DFT results

With revPBE, we obtain for NiPTi4 (P4/mcc, #124) ((100) biaxial strain, ε∥ = +1.5%, ε⊥ = 0) a N(E) within ~0.4 eV of EF of 1.064 states/eV per atom.

Calculations on N2NbTa (P-6, #174) with PW91 (remark: doubtful) yield a N(E) within ~0.4 eV of EF of 0.139 states/eV per atom.

Calculations on Al2CuRh (C2/m, #12) with DFT (PBEsol) yield a cell volume per atom of 13 Å³/atom.

Calculations on Si2Sn2Sr (P-3m1, #164) with DFT (PBEsol) yield a cell volume per atom of 26 Å³/atom.

Calculations on AlGaN2 (P3m1, #156) with DFT (PBE) yield a cell volume per atom of 11 Å³/atom.

With DFT (PBE), we obtain for silica (SiO2) (Fd-3m, #227) (+2.4% [001] uniaxial strain) (remark: doubtful) a harmonic mean of the directional hole effective masses of 1.397 m_e.

With DFT (PBEsol), we obtain for sodium sulphide (Na2S) (P63/mmc, #194) a cell volume per atom of 20 Å³/atom. Measurements on Na2S (Fm-3m) find a volume of 23.39 Å³/atom (diffraction).

Calculations on a 2D slab of Bi4CdSnTe8 with r2SCAN meta-GGA yield a harmonic mean of the directional hole effective masses of 0.602 m_e.